Calculated properties

revPBE gives xenotime HoPO4 a cell volume per atom of 12.4 Å3/atom. Experimentally, it has a volume of 11.86 Å³/atom (diffraction).